Simulation summary

LiPF6 (lithium hexafluorophosphate) in R-3, rhombohedral; r2SCAN; ε_elec from r2SCAN 1.88
RhNa3H4 in I4/mmm, tetragonal; HSE06; calculated band gap 1.51 eV
CrCo2I6 in Pnnm, orthorhombic; r2SCAN+U+rVV10; E_form -0.31 eV/atom
BiI3 in P42/m; PBE; E_form -0.25 eV/atom [measured: BiI3 (R-3): formation enthalpy -151 kJ/mol (298 K)]
Pt2NbHf in Amm2, orthorhombic; r2SCAN; volume 17.9 Å3/atom
Os3C4O4Br8 in P1, triclinic; r2SCAN+rVV10 (remark: the magnetic order is undecided); highest magnetic moment on any atom 1.14 μB; magnetization 0.05 T; energy of the lowest non-ferromagnetic order relative to the ferromagnetic state -0.2 meV per magnetic atom
Sn3Pd2Sb in R3m, rhombohedral; r2SCAN; E_form -0.30 eV/atom
In9Ni13 in C2/m, monoclinic; PBEsol+DMFT at 600 K with a fixed double counting; proportion of states on the magnetic ions at the poorer edge of the DMFT band gap, defined as 0 if the gap is absent or set by a broad band 0.0 %
CuFe2O4 in Cm; r2SCAN; volume 10.5 Å3/atom
Pt3Mn2La in P6/mmm, hexagonal; r2SCAN; net spin moment 1.40 μB per atom
Mg9Tl2Pb2 in P4/mmm; r2SCAN; net spin moment 0.00 μB per atom
MnCoCuF6 in P1, triclinic; r2SCAN+U; net spin moment 0.44 μB per atom
Fe2ErSi2 in I4/mmm, tetragonal, spin polarization neglected; PBE (remark: 4f levels left out); calculated band gap 0.00 eV
CoS (cobalt monosulfide) in F-43m, cubic; HSE06; highest magnetic moment on any atom 2.50 μB; magnetization 0.00 T; energy of the lowest non-ferromagnetic order relative to the ferromagnetic state -105 meV per magnetic atom
K3Ag3Bi2 in R-3m; HSE06; calculated minimum direct energy gap 1.58 eV
TiW2O6 in P42/mnm; r2SCAN; volume 10.9 Å3/atom
CuGaS2 (copper gallium disulfide) in Cm, monoclinic; r2SCAN; volume 18.6 Å3/atom [measured: CuGaS2 (I-42d): volume 18.75 Å³/atom (diffraction)]
GaNi in P213, cubic; PBE; E_form -0.40 eV/atom [measured: GaNi (B2, Pm-3m): formation enthalpy -91 kJ/mol]
Be2(BO3)F·H2O in P1, triclinic; DD-r2SCANH; calculated band gap 11.03 eV
Re3Os4Pd in P-6m2, no spin; r2SCAN; shear elastic modulus 219 GPa; tensile modulus 553 GPa
CdSrPF in P4/nmm, tetragonal; r2SCAN; calculated band gap 1.71 eV
BaCdCO3F2 in P63/mmc, hexagonal; r2SCAN; net spin moment 0.00 μB per atom
MoNbSrBaO6 in I-4, tetragonal; r2SCAN+rVV10; highest magnetic moment on any atom 1.33 μB; magnetization 0.00 T; magnitude of the spin polarization at the Fermi level 0.0 %; energy of the lowest non-ferromagnetic order relative to the ferromagnetic state -193.2 meV per magnetic atom
TiMnNaTe4 in Pm, monoclinic; r2SCAN; volume 30.3 Å3/atom